orthorhombic MnFeAlB2 (manganese iron aluminum boride) (Cmcm, orthorhombic), double counting: fixed, kelvin: 300 / PBEsol+DMFT at 300 K with a fixed double counting / magnetic ions' share of the states at the poorer edge of the gap by DMFT, taken as 0 if there is no gap or a wide band sets it 0.0 %
Li6Tc4O17 (P1), no spin / r2SCAN / energy of formation -1.79 eV/atom
trigonal Rb-Cd-Bi compound RbCd2Bi2 (P-3m1, trigonal) / LDA / energy of formation -0.15 eV/atom
tetragonal K3(SeO4)F (I4/mcm, tetragonal) / r2SCAN / density 3.06 g/cm³ / energy above competing phases 0 meV/atom / cohesive energy 3.78 eV/atom
cubic Cs2CuCrF6 (cesium copper chromium fluoride) (Fm-3m, cubic) / r2SCAN+U / energy of formation -2.69 eV/atom
Na4TeO5 (P-1) / r2SCAN / volume 12.1 Å³/atom; vs expt.: volume 11.88 Å³/atom (diffraction)
tetragonal Ta4CoP (tantalum cobalt phosphide) (P4/mcc, tetragonal) / r2SCAN / energy of formation -0.48 eV/atom
hexagonal SrCrO4 (strontium chromium oxide) (P6222, hexagonal) / PBEsol, at 300 K with vibrations / volume at 300 K with vibrations by PBEsol 18.28 Å³ per atom; vs expt.: SrCrO4 (P21/c): volume 14.26 Å³/atom (diffraction)
KYCu2P2 (P63/mmc) / HSE06 / calculated band gap 0.00 eV
K2Ni2F9 (P1) / r2SCAN+U / energy of formation -2.13 eV/atom
cubic perovskite KOsO3 / r2SCAN / energy of formation -1.44 eV/atom
monoclinic P8Cl (C2/m, monoclinic) / r2SCAN+rVV10 / calculated least direct gap 0.53 eV
Mg2Ir5B2P (P4/mbm) / PBE / net moment 0.00 μB/atom
orthorhombic MgAl2S4 (magnesium aluminum sulfide) (Imma, orthorhombic) / r2SCAN / energy of formation -1.36 eV/atom
RbSbO3 (R-3) / r2SCAN+rVV10 / volume 16.3 Å³/atom
monoclinic Pb2ZnMoO6 (lead zinc molybdenum oxide) (Cm, monoclinic) / r2SCAN+rVV10 / density 8.41 g/cm³ / energy above competing phases 49 meV/atom / cohesive energy 4.84 eV/atom